DFT results

SbGaSeTe2 [R3m, rhombohedral] by PBE+D3(BJ) → a-axis length 4.051 Å, c-axis length 28.50 Å, mass density 6.465 g/cm^3, mean nearest-neighbour (NN) spacing 2.845 Å
MnRb2S2 [Ibam, orthorhombic] by DFT (PBE) → a-axis length 7.145 Å, b-axis length 13.30 Å, c-axis length 6.420 Å, mass density 3.157 g/cm^3, mean nearest-neighbour (NN) spacing 2.820 Å; vs experiment: a = 7.119, b = 13.14, c = 6.295 Å (diffraction, on the paper's own axes)
CaAl2HfO6 [R32], at 10 GPa by DFT (r2SCAN) → a-axis length 5.131 Å, c-axis length 12.27 Å, mass density 6.561 g/cm^3, mean nearest-neighbour (NN) spacing 1.903 Å, min. O–1NN distance 1.825 Å, maximum first-shell bond length around oxygen 2.024 Å
Mn3PrBa2O9 [P-3c1, trigonal] by PBE+U → a-axis length 5.615 Å, c-axis length 13.63 Å
Ga2AsBr [R3m, rhombohedral], -1% (0001) biaxial strain by rev-vdW-DF2 → a-axis length 4.004 Å, c-axis length 24.10 Å, mass density 4.381 g/cm^3, mean nearest-neighbour (NN) spacing 2.554 Å, min. Br–1NN distance 2.754 Å, maximum first-shell bond length around bromine 2.754 Å
SiGe3 [P3m1, trigonal] by DFT (PBEsol) → a-axis length 3.947 Å, c-axis length 19.55 Å, mass density 4.645 g/cm^3, mean nearest-neighbour (NN) spacing 2.417 Å, min. Ge–1NN distance 2.408 Å, maximum first-shell bond length around germanium 2.467 Å
SnMoO5 [Amm2] by DFT (PBEsol) → a-axis length 3.790 Å, b-axis length 3.783 Å, c-axis length 13.59 Å, mass density 5.022 g/cm^3, mean nearest-neighbour (NN) spacing 1.889 Å, min. Sn–1NN distance 1.934 Å
YSc2GaN4 [Cm], at 4 GPa by DFT (PBEsol) → a-axis length 10.41 Å, b-axis length 3.163 Å, c-axis length 5.621 Å, mass density 5.524 g/cm^3, mean nearest-neighbour (NN) spacing 2.154 Å, min. Sc–1NN distance 2.125 Å
InGaAl2O6 [Cm] by DFT-LDA → a-axis length 11.36 Å, b-axis length 2.984 Å, c-axis length 6.178 Å, mass density 5.497 g/cm^3, mean nearest-neighbour (NN) spacing 1.869 Å, β angle of the conventional unit cell 105.2 °
Ru5Nb4Ti [P4/mmm, tetragonal] by DFT (r2SCAN) → a-axis length 3.061 Å, c-axis length 16.54 Å, mass density 9.908 g/cm^3, mean nearest-neighbour (NN) spacing 2.714 Å
Nb2TaGeO8 [Pmm2] by DFT (PBEsol) → a-axis length 3.483 Å, b-axis length 3.507 Å, c-axis length 10.32 Å, mass density 7.475 g/cm^3, mean nearest-neighbour (NN) spacing 2.046 Å, min. Nb–1NN distance 1.956 Å
V6As5P [P-62m, hexagonal] by DFT (PBEsol) → a-axis length 5.547 Å, c-axis length 6.469 Å, mass density 6.851 g/cm^3, mean nearest-neighbour (NN) spacing 2.420 Å, min. V–1NN distance 2.388 Å, maximum first-shell bond length around vanadium 2.498 Å
GeSi3O8 [P-4m2, tetragonal] by DFT (PBE) → a-axis length 5.359 Å, c-axis length 7.616 Å, mass density 2.163 g/cm^3, mean nearest-neighbour (NN) spacing 1.625 Å, min. Ge–1NN distance 1.722 Å, maximum first-shell bond length around germanium 1.722 Å
nickel dioxide, 2D sheet by DFT (PBEsol) → a-axis length 2.784 Å, mean nearest-neighbour (NN) spacing 1.860 Å, out-of-plane distance between the outermost atoms 1.873 Å, min. Ni–1NN distance 1.860 Å, maximum first-shell bond length around nickel 1.860 Å
Al6Zr3Hf3C10 [P-3m1, trigonal], [0001] axis strained uniaxially by -2% by DFT (PBEsol) → a-axis length 3.336 Å, c-axis length 26.84 Å, mass density 7.001 g/cm^3, mean nearest-neighbour (NN) spacing 2.122 Å, min. Al–1NN distance 1.927 Å, maximum first-shell bond length around aluminum 2.049 Å
SnSi7 [P3m1, trigonal], [0001] axis strained uniaxially by +2.4% by DFT (r2SCAN) → a-axis length 3.910 Å, c-axis length 13.35 Å, mass density 2.962 g/cm^3, mean nearest-neighbour (NN) spacing 2.407 Å, min. Si–1NN distance 2.385 Å, maximum first-shell bond length around silicon 2.645 Å
Sn3HfSe8 [Pm-3m, cubic], at 2 GPa by DFT (PBEsol) → a-axis length 6.617 Å, mass density 6.687 g/cm^3, mean nearest-neighbour (NN) spacing 2.776 Å, min. Hf–1NN distance 2.730 Å, maximum first-shell bond length around hafnium 2.730 Å, relative change in volume ΔV/V0 -3.087 %
Sn5PbBa4O15 [P4/mmm, tetragonal], +2% (001) biaxial strain by DFT (PBE) → a-axis length 4.261 Å, c-axis length 20.63 Å, mass density 7.051 g/cm^3, mean nearest-neighbour (NN) spacing 2.268 Å, min. Sn–1NN distance 2.026 Å, maximum first-shell bond length around tin 2.130 Å
AlGaSc2O6 [P-6m2, hexagonal], [1-100] axis strained uniaxially by -1.5% by DFT (r2SCAN) → a-axis length 3.222 Å, c-axis length 11.69 Å, mass density 4.420 g/cm^3, mean nearest-neighbour (NN) spacing 1.933 Å, min. O–1NN distance 1.858 Å, maximum first-shell bond length around oxygen 2.133 Å
ZnBa3P2S [P4/mmm, tetragonal], at 1 GPa by DFT (PBE) → a-axis length 4.621 Å, c-axis length 10.83 Å, mass density 4.102 g/cm^3, mean nearest-neighbour (NN) spacing 2.733 Å, min. Ba–1NN distance 3.100 Å, maximum first-shell bond length around barium 3.269 Å
YGa3O6 [R3], -1% biaxial strain in the (0001) plane by DFT (PBE) → a-axis length 5.196 Å, c-axis length 14.04 Å, mass density 5.979 g/cm^3, mean nearest-neighbour (NN) spacing 1.975 Å, min. Y–1NN distance 2.175 Å, maximum first-shell bond length around yttrium 2.385 Å
Nb2LiNaO6 [R3, rhombohedral] by DFT (PBE) → a-axis length 5.401 Å, c-axis length 14.02 Å, mass density 4.385 g/cm^3, mean nearest-neighbour (NN) spacing 1.961 Å, min. Na–1NN distance 2.336 Å, maximum first-shell bond length around sodium 2.524 Å
Sc2GeSb2Se7 [P-3m1, trigonal] by rev-vdW-DF2 → a-axis length 3.955 Å, c-axis length 22.42 Å, mass density 5.244 g/cm^3, mean nearest-neighbour (NN) spacing 2.761 Å, min. Sc–1NN distance 2.626 Å, maximum first-shell bond length around scandium 2.880 Å
Ge3Si2C [P3m1, trigonal], -1.5% (0001) biaxial strain by DFT (PBE) → a-axis length 3.698 Å, c-axis length 9.344 Å, mass density 4.292 g/cm^3, mean nearest-neighbour (NN) spacing 2.201 Å, min. Ge–1NN distance 2.007 Å, maximum first-shell bond length around germanium 2.443 Å
CdZnO2 [P3m1], +2% biaxial strain in the (0001) plane by DFT (PBE) → a-axis length 3.499 Å, c-axis length 5.569 Å, mass density 5.901 g/cm^3, mean nearest-neighbour (NN) spacing 2.055 Å, min. Zn–1NN distance 1.974 Å, maximum first-shell bond length around zinc 2.089 Å
MoWC2O2 [Cm, monoclinic], [010] axis strained uniaxially by +1% by PBE+D3(BJ) → a-axis length 12.44 Å, b-axis length 2.835 Å, c-axis length 3.722 Å, mass density 8.496 g/cm^3, mean nearest-neighbour (NN) spacing 1.628 Å, min. W–1NN distance 2.098 Å
Hg3S2Se [Imm2, orthorhombic] by DFT (PBEsol) → a-axis length 4.209 Å, b-axis length 12.64 Å, c-axis length 5.967 Å, mass density 7.790 g/cm^3, mean nearest-neighbour (NN) spacing 2.561 Å
NiCu3TlAs10 [R3m] by DFT (PBE) → a-axis length 7.884 Å, c-axis length 19.11 Å
GeTiO4 [P312], -0.5% biaxial strain in the (0001) plane by DFT (r2SCAN) → a-axis length 5.546 Å, c-axis length 9.431 Å, mass density 2.439 g/cm^3, mean nearest-neighbour (NN) spacing 1.752 Å, min. Ge–1NN distance 1.721 Å, maximum first-shell bond length around germanium 1.740 Å
HfWTe8 [P422] by DFT (PBE) → a-axis length 6.606 Å, c-axis length 7.012 Å, mass density 7.506 g/cm^3, mean nearest-neighbour (NN) spacing 2.870 Å, min. W–1NN distance 2.860 Å, maximum first-shell bond length around tungsten 2.860 Å
Ge4SnSiN8 [R3m, rhombohedral], +1% (0001) biaxial strain by DFT (PBEsol) → a-axis length 5.911 Å, c-axis length 14.40 Å, mass density 6.281 g/cm^3, mean nearest-neighbour (NN) spacing 1.912 Å, min. Si–1NN distance 1.819 Å, maximum first-shell bond length around silicon 1.889 Å
SnCdCu2O4 [C2/m, monoclinic], +1.5% (001) biaxial strain by DFT (PBE) → a-axis length 12.10 Å, b-axis length 3.343 Å, c-axis length 5.925 Å, mass density 5.980 g/cm^3, mean nearest-neighbour (NN) spacing 1.959 Å, min. Cu–1NN distance 1.881 Å